First-principles data

formula & symmetry & case & measured & method & remark & highest optical phonon frequency at Γ [cm-1] \\
\hline
Ti₄CN₃ & C2/m, no. 12 & - & - & PET-MAD-S 1.6 (machine-learned potential) & without LO-TO splitting & 638 \\
stannite CZTSe & - & +1.5% biaxial strain parallel to (100), zero out-of-plane strain & unstrained Cu2ZnSnSe4 (I-4): highest zone-centre phonon 236 cm⁻¹ (powder, Raman) & PBE & without LO-TO splitting & 205 \\
Zn₄SSe₂Te & Amm2, no. 38 & - & - & LDA & without LO-TO splitting & 294 \\
tetragonal BaTiO3 & P4mm & -2% uniaxial strain along [001] & unstrained BaTiO3 (tetragonal perovskite, P4mm): highest zone-centre phonon 520 cm⁻¹ (powder, 300 K, Raman spectroscopy) & PBE & without LO-TO splitting & 545 \\
nickel monosilicide & Pmmn, no. 59 & uniaxial strain ∥ [010]: -1.2% & NiSi (Pnma): highest zone-centre phonon 398 cm⁻¹ (film, Raman scattering at room temperature) & MACE-MPA-0 (machine-learned potential) & doubtful: it relaxed to a cell whose proportions differ from the given one's by over 8%; without LO-TO splitting & 345 \\
ordered Mg₀.₈Hg₀.₂O & Immm, no. 71 & - & - & LDA & without LO-TO splitting & 613 \\
B2 CoGa & Pm3̄m, no. 221 & uniaxial strain ∥ [110]: -1.2% & - & PET-OMAD-S (machine-learned potential) & without LO-TO splitting & 242 \\
GeSc4Te7 & P-3m1 & - & - & rVV10 & without LO-TO splitting & 236 \\